{"formula": "chalcopyrite CdSiAs2", "sg": "I-42d", "case": "Ir substituting for Cd, 1 in 10", "xc": "HSE06", "computed largest spacing between adjacent energy levels near the Fermi level [eV]": 0.695, "computed E_gap (HOMO-LUMO) [eV]": 0.000, "experiment": "undoped CdSiAs2 (chalcopyrite, I-42d): band gap = 1.6 eV (298 K)"}
{"formula": "AgBi2O3F", "sg": "P2_1/m, monoclinic", "case": "neutral O vacancy defect (next to 3 Bi), 28-site supercell", "xc": "HSE06", "computed largest spacing between adjacent energy levels near the Fermi level [eV]": 1.564, "computed E_gap (HOMO-LUMO) [eV]": 1.564}
{"formula": "NaSrBO3", "sg": "P2_1/c, monoclinic", "case": "neutral B vacancy defect, 48-site supercell", "xc": "HSEsol", "remark": "doubtful", "computed largest spacing between adjacent energy levels near the Fermi level [eV]": 2.203}
{"formula": "β-InSe", "case": "In-site Si, 1 of 16 replaced", "xc": "LAK", "remark": "doubtful", "computed largest spacing between adjacent energy levels near the Fermi level [eV]": 0.899, "experiment": "InSe (P63/mmc): band gap = 1.34 eV (as the energy of the lowest free exciton, at 17 K, by optical absorption, on a single crystal)"}
{"formula": "InPS2Se2", "sg": "P1", "xc": "HSE06", "computed largest spacing between adjacent energy levels near the Fermi level [eV]": 2.971, "computed E_gap (HOMO-LUMO) [eV]": 2.971}
{"formula": "PdFeCl4", "sg": "I-4, tetragonal", "case": "neutral Cl vacancy defect, 24-site supercell", "xc": "B3PW91", "remark": "doubtful", "computed largest spacing between adjacent energy levels near the Fermi level [eV]": 1.213, "computed E_gap (HOMO-LUMO) [eV]": 1.213}
{"formula": "MgCd5SeTe5", "sg": "Pm, monoclinic", "case": "Te-site S (site 1 of 5), 1 of 10 replaced", "xc": "HSE12", "computed largest spacing between adjacent energy levels near the Fermi level [eV]": 1.779, "computed E_gap (HOMO-LUMO) [eV]": 1.779}
{"formula": "Na2AgPO4", "sg": "I-42m, tetragonal", "case": "neutral P vacancy defect, 32-site supercell", "xc": "r²SCAN", "computed largest spacing between adjacent energy levels near the Fermi level [eV]": 1.040, "computed E_gap (HOMO-LUMO) [eV]": 0.383}
{"formula": "GaS", "sg": "R-3m", "xc": "HSE06", "computed largest spacing between adjacent energy levels near the Fermi level [eV]": 2.417, "computed E_gap (HOMO-LUMO) [eV]": 2.417, "experiment": "GaS (3-layer polytype, R-3m): band gap = 2.55 eV (film, room-temperature photoluminescence)"}
{"formula": "Mg2AgInS4", "sg": "Cm", "case": "neutral Mg vacancy (site 2 of 2), 32-atom cell", "xc": "DD-r²SCANH", "remark": "doubtful", "computed largest spacing between adjacent energy levels near the Fermi level [eV]": 1.187, "net μ_spin per cell [μ_B]": 0.500, "maximum local spin moment [μ_B]": 0.297}
{"formula": "Cu3PS2Se2", "sg": "Pmn2_1, orthorhombic", "case": "Se-site Te (site 1 of 2), 1 of 8 replaced", "xc": "HSE06", "computed largest spacing between adjacent energy levels near the Fermi level [eV]": 1.413, "computed E_gap (HOMO-LUMO) [eV]": 1.413}
{"formula": "Sc2In3AlN6", "sg": "Pmm2, orthorhombic", "case": "neutral Sc vacancy defect (site 2 of 2), 48-site supercell", "xc": "HSE06", "computed largest spacing between adjacent energy levels near the Fermi level [eV]": 1.048, "computed E_gap (HOMO-LUMO) [eV]": 0.000, "maximum local spin moment [μ_B]": 0.449}
{"formula": "MgCdZn4Te6", "sg": "Pmm2, orthorhombic", "xc": "WC", "computed largest spacing between adjacent energy levels near the Fermi level [eV]": 1.232, "computed E_gap (HOMO-LUMO) [eV]": 1.232}
{"formula": "Li2TlBiCl6", "sg": "R-3, rhombohedral", "case": "Li-site Na, 1 of 6 replaced", "xc": "DD-RSH-CAM", "computed largest spacing between adjacent energy levels near the Fermi level [eV]": 5.237, "computed E_gap (HOMO-LUMO) [eV]": 5.237}
{"formula": "AgCuCdSiTe4", "sg": "I-4", "case": "Pb substituting for Cu, 12.5% Pb", "xc": "r²SCAN", "computed largest spacing between adjacent energy levels near the Fermi level [eV]": 0.557, "computed E_gap (HOMO-LUMO) [eV]": 0.000}
{"formula": "Sn3Ge5Se5Te3", "sg": "Cm, monoclinic", "xc": "r²SCAN+rVV10", "computed largest spacing between adjacent energy levels near the Fermi level [eV]": 0.724, "computed E_gap (HOMO-LUMO) [eV]": 0.724}